{"compound": "rock-salt lanthanum monoantimonide", "measured": "volume 34.35 Å³/atom (diffraction)", "method": "optB88-vdW", "volume [Å³ per atom]": 35}
{"compound": "chalcopyrite copper aluminum telluride", "method": "HSE06, corrected for spin-orbit coupling", "energy of formation [eV per atom]": -0.5}
{"compound": "Fe3Al2Si4", "space_group": "Cmcm", "method": "B3LYP", "spin moment of Fe [μB]": 0.15}
{"compound": "bismuth orthotantalate (BiTaO4)", "space_group": "Pnna", "system": "at the r2SCAN geometry", "measured": "BiTaO4 (phase not stated): band gap 2.7 eV", "method": "G0W0 from r2SCAN", "theoretical band gap [eV]": 4.6}
{"compound": "CsTmZnTe3", "space_group": "Cmcm", "method": "hybrid DFT (HSE06)", "remark": "4f levels left out", "theoretical least direct gap [eV]": 2.16}
{"compound": "C15 HfZn2", "method": "optB88-vdW", "spin moment of Hf [μB]": 0.40}
{"compound": "Ca(OH)2", "space_group": "P-3m1", "method": "r2SCAN+D4", "remark": "the highest polar mode's", "TO phonon at Γ [cm⁻¹]": 3803}
{"compound": "corundum-type vanadium trioxide", "measured": "shear modulus 80.18 GPa (α-Al2O3 type (trigonal), single crystal, 273 K, Hill average, ultrasonic pulse), Poisson's ratio 0.294 (α-Al2O3 type (trigonal), single crystal, 298 K, Hill average, ultrasonic pulse), C11 216 GPa (trigonal, single crystal, 293 K, ultrasonic), C12 71 GPa (trigonal, single crystal, 293 K, ultrasonic), C13 148 GPa (trigonal, single crystal, 293 K, ultrasonic)", "method": "DFT (PBE)", "isotropic shear modulus [GPa]": 96.8, "isotropic Young's modulus [GPa]": 251, "isotropic Poisson's ratio": 0.297, "elastic constant C11 [GPa]": 298, "elastic constant C12 [GPa]": 130, "elastic constant C13 [GPa]": 168}
{"compound": "manganese dibromide (MnBr2)", "space_group": "P-3m1", "method": "DFT (r2SCAN)", "volume [Å³ per atom]": 28}
{"compound": "tetragonal neodymium orthovanadate", "measured": "a = 7.329, c = 6.436 Å (zircon)", "method": "PBE0", "lattice constant a [Å]": 7.357, "lattice constant c [Å]": 6.416}
{"compound": "Heusler Co2TiAl", "space_group": "Fm-3m", "measured": "ordered moment 0.35 μB (for Co)", "method": "rev-vdW-DF2", "spin moment of Co [μB]": 0.59}
{"compound": "ottemannite ditin trisulfide", "measured": "a = 8.878, b = 3.751, c = 14.02 Å (diffraction, on the paper's own axes)", "method": "r2SCANh", "lattice constant a [Å]": 9.166, "lattice constant b [Å]": 3.747, "lattice constant c [Å]": 14.485}
{"compound": "inyoite (CaB3O3(OH)5·4H2O)", "method": "revTPSS", "volume [Å³ per atom]": 9}
{"compound": "AlB2-type vanadium diboride", "measured": "a = 2.998, c = 3.057 Å (AlB2 type)", "method": "AM05", "lattice constant a [Å]": 2.980, "lattice constant c [Å]": 2.976}
{"compound": "terbium manganite (TbMnO3)", "space_group": "Pnma", "method": "r2SCAN+D3", "remark": "the highest polar mode's", "TO phonon at Γ [cm⁻¹]": 593}
{"compound": "HfRh", "space_group": "Pm-3m", "measured": "volume 16.80 Å³/atom (diffraction)", "method": "PET-OMat (a learned potential that was trained on PBE), at its own relaxed structure and not DFT's", "volume [Å³ per atom]": 17}